[HSE06] cubic CsFeO2: highest Fe on-site moment magnitude within atom-centered spheres = 3.69 μ_B [experiment: CsFeO2 (Pbca): ordered moment = 3.9 μB (for Fe, neutron powder diffraction)]
[r²SCAN+rVV10] YTe5 (Cmcm, no. 63): width of the photon-energy range with hyperbolic dispersion = 1.04 eV, ⟨ε_2^inter⟩ (800–2500 nm) = 17
[GW (G0W0 from r²SCAN)] α-SnWO4: calculated energy gap = 2.60 eV [experiment: band gap = 1.7 eV (α, approximate)]
[r²SCAN+rVV10] CaSn2O3 (Pnma, no. 62), 119Sn Mössbauer effect: δ_IS (Sn, rel. to CaSnO3 or SnO2) = 2.50 mm/s, Sn quadrupole splitting = 2.27 mm/s, Sn-site V_zz = -27.0 ×10²¹ V/m², Sn-site field-gradient asymmetry parameter = 0.31
[r2SCAN] HfZn2 (P63/mmc, no. 194): g(E_F) = 0.22 per eV per atom
[HSE06] La2Rh3Bi5 (Cmc21, no. 36): calculated energy gap = 0.00 eV
[r2SCAN] NbGa3 (I4/mmm, no. 139): R(450 nm) = 56 %, R(550 nm) = 51 %, R(633 nm) = 53 %, R(650 nm) = 53 %
[r2SCAN] MgO (P63/mmc, no. 194): 11 component of the elastic stiffness tensor in Voigt notation = 354 GPa, 12 component of the elastic stiffness tensor in Voigt notation = 81.8 GPa, 13 component of the elastic stiffness tensor in Voigt notation = 54.4 GPa, 33 component of the elastic stiffness tensor in Voigt notation = 397 GPa, 44 component of the elastic stiffness tensor in Voigt notation = 62.2 GPa
[r2SCAN] Ti3Pt5 (Fmmm, no. 69): number of electrons in occupied 3d states per Ti atom = 2.8, DOS-weighted average of E − E_F over occupied Ti 3d states = -2.48 eV, number of electrons in occupied 5d states per Pt atom = 8.9, DOS-weighted average of E − E_F over occupied Pt 5d states = -4.06 eV
[r2SCAN] Tm2Si2O7 (P-1): electron DOS effective mass = 0.50 m0, N_C (300 K) = 9e+18 cm⁻³, energy separation between the two lowest conduction bands = 0.59 eV, effective hole mass = 17 m0, hole density-of-states effective mass = 9.2 m0, effective density of states at the valence band edge at 300 K = 7e+20 cm⁻³
[r²SCAN shifted to the HSE06 gap] NaAsO3NH3 (P63): photon energy at which the direct absorption coefficient reaches 1 μm⁻¹ = 6.34 eV, calculated absorption onset relative to the band gap = 0.42 eV, photon energy at which the direct absorption coefficient reaches 10 μm⁻¹ = 6.73 eV, direct optical absorption coefficient α at λ = 589 nm = 0.00 per μm, ideal solar cell efficiency for a 0.5 μm thick absorber with direct absorption only = 0.0 %
[r2SCAN] Li2Dy2HfS6 (C2/m, no. 12): electron effective mass m* = 0.57 m0
[r2SCAN] SrLaNi8B2 (P6/mmm, no. 191): R(450 nm) = 51 %, R(550 nm) = 60 %, R(633 nm) = 57 %, R(650 nm) = 56 %
[r²SCAN+SOC] Sr2Ta2O7 (Fd-3m, no. 227): split-off energy Δ_so = 0.020 eV, valence-band spin splitting = 0.00 meV, linear-in-k valence-band spin-splitting parameter = 0.00 eV Å, conduction-band spin splitting = 0.00 meV, k-linear conduction-band spin-splitting coefficient = 0.00 eV Å
[r2SCAN] LaCu2Zn (R-3m): heat of formation = -0.23 eV/atom
[r2SCAN] WCrPt14 (P4/mmm): closest Cr–Pt contact distance = 2.73 angstrom, nearest-neighbour Pt–Pt distance = 2.73 angstrom, closest W–Pt contact distance = 2.73 angstrom